DFT results

r²SCAN gives cobalt at an interstitial site in orthorhombic ScO [No. 59] a binding energy of one added Co atom of -1.82 eV, a volume that one added Co atom takes up of 11.6 Å³ and a change of the cell's net moment with one Co atom added of 0.97 μB. HSE predicts that Er2TeS2 [Pnma] (remark: 4f levels left out) has a theoretical least direct gap of 0.65 eV. r2SCAN+U gives monoclinic Al16Ni7CaO32 [No. 8] a formation energy of -2.80 eV per atom. r²SCAN gives an isolated Cu impurity in tetragonal Cr3Si4 [No. 139] a heat of solution of Cu of 1.00 eV, a heat of solution of Cu at saturation of 1.01 eV and a change of volume by one atom of Cu of 0.1 Å³. the study of doping limits (r2SCAN+rVV10, against HSE06's band edges) predicts that monoclinic BiAgO2 [No. 11] has a n-type doping limit below the conduction-band bottom of 0.65 eV. r2SCAN+U gives cubic Mg2GeO4 [No. 227] a density of 4.39 g/cm³ and an energy above competing phases of -18 meV/atom. When it is measured, the density is 4.389 g/cm³ (spinel, single crystal, 298 K). r²SCAN predicts that rhombohedral ZnBa2TeO6(01-12) [No. 166] has a surface energy of 0.84 J/m². r²SCAN gives monoclinic Mo2V2C3(101) [No. 12] a work function of 4.27 eV. r²SCAN predicts that the (102) surface of MgPdAl6 [P4/mmm] has a surface energy of 1.04 J/m². r2SCAN+rVV10 predicts that C2H6O2Se [C2/c] has a density of 2.15 g/cm³, an energy above competing phases of 220 meV/atom and a cohesive energy of 3.85 eV/atom. r2SCAN, against HSE06's band edges predicts that Pb on Bi's site in Bi2ZrO5 [Pnma] has a defect's donor level, below the conduction-band bottom of 2.03 eV, a defect's deepest level, from the nearer band edge of 0.38 eV and a defect's acceptor level, above the valence-band top of 0.38 eV. r2SCAN+rVV10 predicts that orthorhombic Al5As3S3 [No. 25] has a net magnetic moment of 0.00 μB per atom. r2SCAN+rVV10 predicts that perovskite VTbO3 [No. 62] has a bulk modulus of 208 GPa. RPBE gives cubic Re4As5S4(100) [No. 216] an adsorption energy of N by RPBE of 1.10 eV. r²SCAN predicts that orthorhombic PdCaAs(201) [No. 62] (remark: perhaps lowered by a distortion) has a surface energy of 0.83 J/m². r²SCAN gives monoclinic V3CaO8 [No. 11] a shear modulus of 47 GPa and a Young's modulus of 118 GPa. r²SCAN predicts that orthorhombic Pd4Ge [No. 65] has a formation energy of -0.33 eV per atom. r²SCAN gives tetragonal Ni4Fe5(110) [No. 139] a work function of 4.55 eV. r2SCAN+rVV10 gives monoclinic InCoLa4 [No. 12] a density of 6.88 g/cm³, an energy above competing phases of 27 meV/atom, a cohesive energy of 4.35 eV/atom and a states at Fermi level of 0.84 per eV per atom. r²SCAN predicts that CIPS (InCuP2S6) [No. 9] has a bulk modulus of 25 GPa. HSE predicts that trigonal Zn2CaN2 [No. 164] has a theoretical band gap of 1.89 eV. Experiment gives it a band gap of 1.98 eV (trigonal, isostructural to CaMg2N2, ceramic, 10 K, photoluminescence). r²SCAN predicts that hexagonal NiCeGe(10-13) [No. 194] has a surface energy of 1.24 J/m². r2SCAN+rVV10 gives the (110) surface of Zr3AlO [Pm-3m] a work function of 3.28 eV. r2SCAN+D4 gives tetragonal Ta2Te [No. 129] a density of 12.44 g/cm³, an energy above competing phases of 11 meV/atom and a states at Fermi level of 0.83 per eV per atom.